Within PBE, antiperovskite Ca3SnO (Pm-3m) is found to have a V/N of 22.7 Å³ per atom. Measurements on it find a volume of 22.59 Å³/atom (diffraction).
Within r2SCAN+rVV10, CsScCl2F2 (P4/mmm) is found to have a V/N of 24.1 Å³ per atom.
Ca2TeSe (P4/mmm) was studied in r2SCAN+rVV10, where its V/N equals 29.0 Å³ per atom.
ZrGe (Pnma) was studied in r2SCAN, where its V/N equals 18.8 Å³ per atom.